Simulation summary

Q: What does DFT-PBEsol give for YbC₆ (P6₃/mmc)?
A: The lowest optical phonon frequency at Γ (imaginary shown as negative) is 60.69 cm-1.

Q: What does DFT (LDA) give for Cd₂STe (P3m1)?
A: The lowest optical phonon frequency at Γ (imaginary shown as negative) is 27.39 cm-1.

Task: estimate the EAM (force field) result for TaMoCo₄ (F4̄3m).
Answer: lowest optical phonon frequency at Γ (imaginary shown as negative) 48.40 cm-1

Task: estimate the DFT-PBE result for SnO2 (P42/mnm) (on the lattice of RuO2).
Answer: lowest optical phonon frequency at Γ (imaginary shown as negative) -161.0 cm-1

Q: What does DFT-PBEsol give for Ba3O2Se (P-3m1)?
A: The lowest optical phonon frequency at Γ (imaginary shown as negative) is 41.99 cm-1.

Experiment gives KSrCO3F (P-6m2) a size of the birefringence of 0.1049 (at 1064 nm, refractive indices measured at five wavelengths).
Task: estimate the DFT-PBE result for KSrCO₃F (P6̄m2).
Answer: lowest optical phonon frequency at Γ (imaginary shown as negative) 66.10 cm-1, average ε∞ 2.307, n_avg (long-wavelength limit, mean over directions) 1.519 and optical birefringence (extraordinary minus ordinary) -0.119

Task: estimate the rev-vdW-DF2 result for Ge₂SiC (P6̄m2) (at 0.5 GPa).
Answer: lowest optical phonon frequency at Γ (imaginary shown as negative) -201.6 cm-1

Q: What does DFT-r2SCAN give for Ba2BiTaO6 (I4/m) (-1.2% uniaxial strain along [001])?
A: The lowest optical phonon frequency at Γ (imaginary shown as negative) is -56.27 cm-1.

In the lab, Sr2TiO4 (I4/mmm) shows an electronic permittivity of 4.5 (powder, infrared reflectivity fit).
Q: What does DFT-PBEsol give for Ruddlesden-Popper Sr2TiO4 (I4/mmm)?
A: The lowest optical phonon frequency at Γ (imaginary shown as negative) is 114.1 cm-1, the average ε∞ is 5.053, the n_avg (long-wavelength limit, mean over directions) is 2.248 and the optical birefringence (extraordinary minus ordinary) is -0.069.

Task: estimate the PBE+D3(BJ) result for CaZnCl4 (P2/m).
Answer: lowest optical phonon frequency at Γ (imaginary shown as negative) 55.26 cm-1, average ε∞ 3.173 and n_avg (long-wavelength limit, mean over directions) 1.781

Task: estimate the DFT-PBEsol result for HfZr (P-6m2) (+3% biaxial strain in the (0001) plane).
Answer: lowest optical phonon frequency at Γ (imaginary shown as negative) 86.64 cm-1

Q: What does rigid-ion Morse (force field) give for MnZnTi₂O₆ (R3)?
A: The lowest optical phonon frequency at Γ (imaginary shown as negative) is 142.8 cm-1.

Task: estimate the WC result for Cu₂InAlO₄ (P3̄m1).
Answer: lowest optical phonon frequency at Γ (imaginary shown as negative) 40.33 cm-1

Task: estimate the EAM (force field) result for L10 AuCu (under biaxial strain of +1% in the (001) plane).
Answer: lowest optical phonon frequency at Γ (imaginary shown as negative) 149.3 cm-1

Q: What does GFN1-xTB (tight binding) give for Ga₃SbN₄ (P4̄3m)?
A: The lowest optical phonon frequency at Γ (imaginary shown as negative) is 83.85 cm-1.

Task: estimate the DFT-PBE result for defect chalcopyrite cadmium aluminum sulfide (I4̄).
Answer: lowest optical phonon frequency at Γ (imaginary shown as negative) 87.03 cm-1, average ε∞ 5.021, n_avg (long-wavelength limit, mean over directions) 2.241 and optical birefringence (extraordinary minus ordinary) -0.030